We ran r2SCAN on ZrHfN<sub>2</sub> (No. 187) and found that its lattice constant a is 3.160 Å and its lattice constant c is 5.454 Å. We ran RPBE on Va<sub>S</sub><sup>0</sup> (site 1 of 4) in Cd<sub>5</sub>S<sub>4</sub>Se (No. 160) (30-atom supercell, elemental reference states) (remark: doubtful: it includes the strain energy of another functional's geometry) and found that its defect formation energy is 2.50 eV. We ran HSE06 on a gallium monoarsenide(110) slab (6.0 Å thick film) and found that its computed smallest direct gap is 1.520 eV. Measurements on bulk GaAs (zincblende, F-43m) find a band gap of 1.42 eV (300 K, spectroscopic ellipsometry). When the (100) surface of In3PAs2 (Imm2) (6.4 Å film) is calculated with PBEsol, the electron affinity is 4.61 eV.